Calculated properties

CuSnAs2 (I-42d, tetragonal) by DFT-r2SCAN (remark: doubtful: it includes the strain energy of another functional's geometry) => formation energy from the elements 0.0 eV/atom
Sn2AsPCl2 (Pm) by DFT (LDA) (remark: doubtful: it includes the strain energy of another functional's geometry) => formation energy from the elements -0.4 eV/atom
Ga2TeS (P-6m2, hexagonal) by PET-OMat-S+D3(BJ) (machine-learned potential) => formation energy from the elements -0.4 eV/atom
Ge4S5Se3 (Cm, monoclinic) by PBE+D3 (remark: doubtful: it includes the strain energy of another functional's geometry) => formation energy from the elements -0.2 eV/atom
MnP-type WP (Pnma) by DFT (LDA) => formation energy from the elements -0.5 eV/atom
SnSi3O8 (C2/m) by DFT-PBEsol (remark: doubtful: it includes the strain energy of another functional's geometry) => formation energy from the elements -2.4 eV/atom
Al3InN4 (C2/m, monoclinic) by PET-OMat-S (machine-learned potential) => formation energy from the elements -0.8 eV/atom
HfVSe2Te2 (Pm, monoclinic), nanosheet, 1 layer by PET-OMat-S (machine-learned potential) (remark: doubtful: it includes the strain energy of another functional's geometry) => formation energy from the elements -0.8 eV/atom
BiSb3Te6 (Pm) by DFT (LDA) => formation energy from the elements -0.1 eV/atom
ScIn2GaO6 (R3, rhombohedral) by SevenNet-0 (machine-learned potential) => formation energy from the elements -2.1 eV/atom
Hg2MgZn3Se6 (P1, triclinic) by MACE-MPA-0 (machine-learned potential) => formation energy from the elements -0.6 eV/atom
Fe2PCl (P4mm, tetragonal) by PET-OMat-S (machine-learned potential) (remark: doubtful: it includes the strain energy of another functional's geometry) => formation energy from the elements -0.1 eV/atom
FeNi3B4 (Amm2) by DFT-r2SCAN (remark: doubtful: it includes the strain energy of another functional's geometry) => formation energy from the elements -0.2 eV/atom
TiSnSe4 (C2/m, monoclinic) by r2SCAN+rVV10 (remark: doubtful: it includes the strain energy of another functional's geometry) => formation energy from the elements -0.8 eV/atom
WSnTe2Se2 (P-1, triclinic) by optB88-vdW => formation energy from the elements -0.2 eV/atom
SrTi2B2O7 (R32, rhombohedral) by revTPSS (remark: doubtful: it includes the strain energy of another functional's geometry) => formation energy from the elements -2.6 eV/atom
beta-silicon nitride by WC => formation energy from the elements -1.3 eV/atom [observed: formation enthalpy = -828 kJ/mol (powder, 298.15 K, fluorine combustion calorimetry)]
CuAl2O4 (Fd-3m) by DFT (LDA) (remark: doubtful: it includes the strain energy of another functional's geometry) => formation energy from the elements -2.6 eV/atom [observed: formation enthalpy = -1823 kJ/mol (298 K)]
CoNiGe2 (Pmc21, orthorhombic) by DFT (LDA) (remark: doubtful: it includes the strain energy of another functional's geometry) => formation energy from the elements -0.3 eV/atom
GeSi5 (P3m1, trigonal) by PW91 (remark: doubtful: it includes the strain energy of another functional's geometry) => formation energy from the elements 0.0 eV/atom
PtPd3Si4 (Cmc21, orthorhombic) by DFT-PBE (remark: doubtful: it includes the strain energy of another functional's geometry) => formation energy from the elements -0.6 eV/atom
YFePt4 (P-6m2) by DFT-PBEsol => formation energy from the elements -0.5 eV/atom
Mg4GeSiO8 (P3m1, trigonal) by DFT-PBE => formation energy from the elements -2.5 eV/atom
AlB2N2P (Imm2, orthorhombic) by PET-MAD-S 1.6 (machine-learned potential) => formation energy from the elements -0.8 eV/atom
Lu2Si2O7 (C2/m) by DFT-PBEsol (remark: doubtful: it includes the strain energy of another functional's geometry) => formation energy from the elements -3.2 eV/atom
Ta2NbVSe16 (I422, tetragonal) by DFT-r2SCAN (remark: doubtful: it includes the strain energy of another functional's geometry) => formation energy from the elements -0.5 eV/atom
Al6As5P (P31m) by AM05 (remark: doubtful: it includes the strain energy of another functional's geometry) => formation energy from the elements -0.4 eV/atom
Zn2PI (R3m), sheet, 1 layer by SevenNet-0+D3(BJ) (machine-learned potential) => formation energy from the elements -0.3 eV/atom
LiZnPSe4 (I-4, tetragonal) by DFT-PBEsol => formation energy from the elements -0.5 eV/atom
ThCr2Si2-type BaRh2As2 (I4/mmm) by r2SCAN+rVV10 (remark: doubtful: it includes the strain energy of another functional's geometry) => formation energy from the elements -0.9 eV/atom
Sn5GeS3Se3, nanosheet by PET-MAD-S 1.6 (machine-learned potential) (remark: doubtful: it relaxed to a cell whose proportions differ from the given one's by over 8%) => formation energy from the elements -0.4 eV/atom
CdMnCl4 (P2/m), sheet, 1 layer by DFT (LDA) (remark: doubtful: it includes the strain energy of another functional's geometry) => formation energy from the elements -1.1 eV/atom